Calculated properties

rhombohedral Hg3 Mg1 S2 Te2 [R3m, #160], +1% biaxial strain in the (0001) plane by DFT-HSE06 => computed VBM–CBM gap 0.00 eV
rhombohedral Ni3 Pt1 S6 [R3, #146] by DFT-PBEsol => computed VBM–CBM gap 0.00 eV
YAsTe [P4/nmm], at 4.5 GPa by rev-vdW-DF2 => computed VBM–CBM gap 0.00 eV
trigonal O6 Pb2 Ti1 [P-31m, #162] by DFT-HSE06 => computed VBM–CBM gap 2.42 eV
orthorhombic As2 Ba2 Zn1 [Ibam, #72] by MS1 => computed VBM–CBM gap 0.93 eV
trigonal Al1 Na1 Se2 [P-3m1, #164] by DFT-HSE06 => computed VBM–CBM gap 2.73 eV
Cu3Au-type Ni₃Sn, -0.8% uniaxial strain along [001] by r2SCAN+SOC => computed VBM–CBM gap 0.00 eV; vs measured: unstrained Ni3Sn (P63/mmc): band gap 0 eV (a metal, no gap)
tetragonal Cu4 Rb1 S3 [P4/mmm, #123] by HISS => computed VBM–CBM gap 0.00 eV
tetragonal Au2 Ga1 Y3 [P4/mmm, #123], +1.5% uniaxial strain along [100], other dimensions held by HSE12s+SOC => computed VBM–CBM gap 0.00 eV
hexagonal Ga1 K1 Si1 [P6₃/mmc, #194] by DFT-PBEsol => computed VBM–CBM gap 0.18 eV
orthorhombic Au1 Ga1 Zr2 [Pmmm, #47] by HISS+SOC => computed VBM–CBM gap 0.00 eV
cubic Ir1 Nb1 Sn1 [F-43m, #216] by TASK => computed VBM–CBM gap 1.02 eV
monoclinic Bi1 Ca1 F5 [C2/c, #15] by DFT-r2SCAN => computed VBM–CBM gap 5.18 eV
rhombohedral germanium carbide [R-3m, #166], +3% biaxial strain in the (10-10) plane by OFR2 => computed VBM–CBM gap 0.37 eV
rhombohedral ordered CdS₀.₆Se₀.₄ [R3m, #160] by DFT-PBEsol => computed VBM–CBM gap 0.59 eV
triclinic ordered MnAs₂.₅P₁.₅ [P1, #1] by r2SCANh => computed VBM–CBM gap 1.04 eV